DFT results

DFT (PBEsol) gives TiMo3 in Cmcm a volume per atom of 15 Å3/atom.
DFT (r2SCAN) gives tetragonal gadolinium oxyfluoride in #129 a volume per atom of 12 Å3/atom.
MS-PBEl gives AuCd-type MoPt a volume per atom of 15 Å3/atom.
r2SCAN+D3(BJ) predicts that rhombohedral Ag2ZrCl6 in #148 (biaxially strained by +1% in the (0001) plane) has a volume per atom of 25 Å3/atom.
DFT (PBEsol) gives orthorhombic In6PSb5 in #21 a volume per atom of 33 Å3/atom.
DFT (r2SCAN) gives monoclinic SrZnAs in #12 a volume per atom of 25 Å3/atom.
DFT (r2SCAN) gives orthorhombic WCo2B4 in #71 a volume per atom of 8 Å3/atom.
LAK predicts that tetragonal B2NP in #122 (at p = 6 GPa) has a volume per atom of 9 Å3/atom.
DFT (PBEsol) gives ThCr2Si2-type BaRh2As2 in #139 a volume per atom of 21 Å3/atom.
optPBE-vdW predicts that monoclinic Sn4Se3S3 in #10 has a volume per atom of 26 Å3/atom.
MS2 gives hexagonal Ni2Al3 in #194 a volume per atom of 14 Å3/atom.
DFT (PBEsol) predicts that monoclinic strontium aluminate in #5 (biaxially strained by -0.75% in the (010) plane) has a volume per atom of 14 Å3/atom. Experimentally, unstrained SrAl2O4 (P21) has a volume of 13.71 Å³/atom (diffraction).